compound	symmetry	observed	method	result
BaCuSeF	P4/nmm, tetragonal	a = 4.239, c = 9.122 Å	PBE	lattice parameter a 4.254 Å; lattice parameter c 9.223 Å
Bi2CdS4	C2/m, monoclinic	a = 13.12, b = 3.986, c = 14.623 Å (single crystal, 296.2 K, single-crystal X-ray diffraction, on the paper's own axes)	r2SCAN	lattice parameter a 13.148 Å; lattice parameter c 14.893 Å; interaxial angle β 115.92 °